When C substituting for Si in Ca3SiO [Imma] (1 in 6) is calculated with GGA-PBEsol, the calculated largest E<sub>g</sub> near the Fermi energy is 0.483 eV and the calculated gap between the highest occupied and lowest unoccupied levels is 0.483 eV. Experimentally, undoped Ca3SiO (Imma) has a band gap of 0.87 eV (powder, diffuse reflectance).
We ran r²SCAN on Ti2Co3Al [Cmmm] and found that its cell volume per atom is 12.7 Å³/atom.